Calculated properties

With HSE, we obtain for SnSeS [C2/m, No. 12] a calculated least direct gap of 1.43 eV, a calculated band gap with spin-orbit coupling of 1.19 eV and a calculated least direct gap with spin-orbit coupling of 1.39 eV. When SnSeS (alloy, P-3m1) is measured, the band gap is 1.59 eV (nanostructure, diffuse reflectance).

Calculations on WNaF$_6$ [C2/m, No. 12] with r2SCAN+U shifted to the HSE06 gap yield a calculated onset above band gap of 4.01 eV, an onset of direct absorption at 10 per μm of 6.39 eV, a direct absorption at 589 nm of 0.00 per μm and an efficiency of an ideal solar cell 0.5 μm thick by direct absorption of 1.1 %.

With r²SCAN, we obtain for C15 MgZn2 [Fd-3m] (remark: metallic, and in good metals electrons carry most of the heat) an electronic thermal conductivity by Wiedemann Franz at 300 K (PBEsol) of 120 W/(m K), a bulk over shear modulus of 1.56, a longitudinal sound speed of 5.08 km/s, a transverse sound speed of 2.98 km/s, a mean sound speed of 3.31 km/s, a Debye temperature of 390 K and a minimum lattice thermal conductivity of 0.96 W/(m K).

With r2SCAN+rVV10, we obtain for C$_2$H$_4$N$_3$O$_4$PZn [Pca2$_1$, No. 29] an electrons per atom (filled shells, O 2p) of 5.1, a band centre from the valence band top (filled shells, O 2p) of -2.80 eV, an electrons per atom (filled shells, N 2p) of 3.6, a band centre from the valence band top (filled shells, N 2p) of -4.19 eV, an electrons per atom (filled shells, H 1s) of 0.6 and a band centre from the valence band top (filled shells, H 1s) of -6.85 eV.

Calculations on Ga$_4$Zn$_2$Y$_3$ [C2/m, No. 12] with r²SCAN yield a bulk modulus of 79 GPa.

Calculations on stannite ZnCu$_2$SiTe$_4$ with r2SCAN+rVV10 yield an electron density of states mass of 0.36 m_e, an effective density of conduction states at 300 K of 5.4e+18 per cm³, a distance to the next conduction band of 1.06 eV, a hole mass of 0.42 m_e, a hole density of states mass of 0.95 m_e and an effective density of valence states at 300 K of 2.3e+19 per cm³.

With r²SCAN, we obtain for AgPd$_2$Sb$_2$ [C2/m, No. 12] a resistivity times mean free path along worst axis of 21.2 ×10⁻¹⁶ Ω m².

With r²SCAN, we obtain for Zr$_8$C$_3$O$_2$ [C2/m, No. 12] an elastic constant (C46) of 5.4 GPa.

With r2SCAN+U, we obtain for PuAuK$_2$O$_6$ [I4/mmm, No. 139] a volume of 15.5 Å³ per atom.

With r²SCAN, we obtain for Al$_2$Zn$_5$Ag [Pbam, No. 55] a plasma frequency of 9.33 eV, a rms Fermi velocity of 13.1 ×10⁵ m/s, a resistivity times mean free path of 7.75 ×10⁻¹⁶ Ω m², a lowest plasma frequency of 7.99 eV, a highest plasma frequency of 10.17 eV and a resistivity times mean free path along best axis of 6.84 ×10⁻¹⁶ Ω m².

Calculations on C$_{15}$H$_{13}$Cl$_3$LuN$_3$O [P-1, No. 2] with r2SCAN+rVV10 yield an electrons per atom (filled shells, N 2p) of 3.6, a band centre from the valence band top (filled shells, N 2p) of -4.11 eV, an electrons per atom (filled shells, H 1s) of 0.6, a band centre from the valence band top (filled shells, H 1s) of -5.81 eV, an electrons per atom (filled shells, Lu 5d) of 1.3 and a band centre from the valence band top (filled shells, Lu 5d) of -2.12 eV.

With r2SCAN+rVV10, we obtain for Ba$_6$AsP$_2$N [P2$_1$/c, No. 14] an energy above hull of 80 meV/atom, a cohesive energy of 3.91 eV/atom and a density of 4.69 g/cm³.

Calculations on FeGaF5 [C2/m] with r2SCAN+U yield an electron mass (along b) of 0.48 m_e, an electron mass (at 3° from c) of 0.51 m_e and an electron mass (at 3° from the normal to the bc plane) of 0.58 m_e.

Calculations on Nb$_2$ZnSr$_6$O$_{12}$ [C2/m, No. 12] with r²SCAN yield a mean Bader charge (Sr) of 1.60 e, a mean Bader charge (Zn) of 1.36 e, a mean Bader charge (Nb) of 2.82 e and a mean Bader charge (O) of -1.38 e.

Calculations on rhombohedral Al$_8$Mn$_5$ with r²SCAN yield a magnetisation of 0.23 T and a spin polarisation at Fermi level of -19 %.

Calculations on Zr$_3$Mg [P4/mmm, No. 123] with r²SCAN yield a plasma frequency of 4.15 eV, a rms Fermi velocity of 3.95 ×10⁵ m/s, a resistivity times mean free path of 12.0 ×10⁻¹⁶ Ω m², a lowest plasma frequency of 3.42 eV, a highest plasma frequency of 4.47 eV and a resistivity times mean free path along best axis of 10.3 ×10⁻¹⁶ Ω m².